DFT results

LaFe4P12 in Im-3
functional: DFT (r2SCAN)
average volume per atom: 14 A^3/atom
experiment: volume = 14.13 Å³/atom (diffraction)

LaY0.875In0.125O3 in Pnma, random alloy
functional: DFT (r2SCAN)
average volume per atom: 15 A^3/atom